DFT results

GGA-PBEsol predicts that CuPt-ordered InGaP2 has a length of lattice vector a of 3.973 angstrom and a unit-cell parameter c of 19.99 angstrom. GGA-PBEsol predicts that Ge4 Ni1 Ru1 (11-20) (space group R-3m) (film thickness 8.1 Å) has an average DOS within approximately ±0.2 eV of the Fermi level of 0.541 states/eV per atom. HSE06 hybrid DFT gives a sheet of In4Te2SeS (remark: doubtful) a conduction band minimum below the vacuum level of 3.84 eV. GGA-PBE predicts that the (0001) surface of Re (space group P63/mmc) (11.2 Å film) has a mean distance to the closest neighbouring atom of 2.688 angstrom, a slab thickness between the outermost nuclei of 8.826 angstrom and a shortest nearest-neighbor distance of 2.666 angstrom. r2SCAN+rVV10 gives a neutral Cu interstitial in WMoSe2Te2 (space group P3m1) (24-atom cell) a calculated largest gap near E_F of 0.393 eV and a calculated HOMO-LUMO gap of 0.000 eV. DFT-LDA gives a freestanding sheet of C (space group Fmmm) (1 layer thick) a cleaving energy of 0.14 J/m2. GGA-PBE gives Heusler FeCo2Ge (space group Fm-3m) a length of lattice vector a of 5.739 angstrom, a volumetric mass density of 8.656 g cm⁻³, a mean distance to the closest neighbouring atom of 2.485 angstrom and a shortest nearest-neighbor distance of 2.485 angstrom. As measured, it has a = 5.738 Å. MS2 gives lead on the gallium site (next to 4 N) in Al1 Ga1 N1 P1 (space group P3m1) (25% Pb-doped) (remark: doubtful: the moment doesn't fit the electron count, so bands are partly filled on this k-mesh) a total magnetic moment per cell of 0.892 Bohr magnetons and a largest local magnetic moment (spin contribution) of 0.350 Bohr magnetons. PET-OMAD-S (machine-learned potential) predicts that gallium on the cadmium site (site 2 of 4) in Cd4 Se1 Te3 (space group Pm) (1/16 substitution) has a substitution energy of 0.58 eV. PET-OMat-S (machine-learned potential) gives the neutral boron vacancy (site 2 of 2) in B4 Ru1 Zn1 (space group Pmm2) (vs. pure elements, 24 atoms/cell) a defect formation enthalpy ΔH_f of 0.78 eV. SevenNet-0 (machine-learned potential) predicts that Co1 Hf1 Ir1 Si2 (110) (space group Cmme) (film thickness 9.5 Å) has a γ_surf of 1.58 J/m2. GGA-PBE gives zinc-blende ZnTe (110) (film thickness 4.4 Å) a calculated bandgap energy of 2.32 eV. In the lab, bulk ZnTe (cubic, F-43m) shows a band gap of 2.26 eV (300 K). r2SCAN meta-GGA gives Hf1 O4 Zr1 (100) (space group P21) (film thickness 15.3 Å) a conduction band minimum below the vacuum level of 3.51 eV. r2SCAN+D3(BJ) predicts that O3 Zn1 Zr1 (space group C2/m) has a CBM effective mass of 0.48 m0. DFT-LDA gives Pb8 S3 Se1 Te4 (space group I4/mmm) (remark: doubtful: it includes the strain energy of another functional's geometry) a heat of formation of -0.45 eV atom⁻¹. DFT-LDA gives a sheet of 2H-WS2 (space group P63/mmc) (4 layers) a cleaving energy of 0.30 J/m2.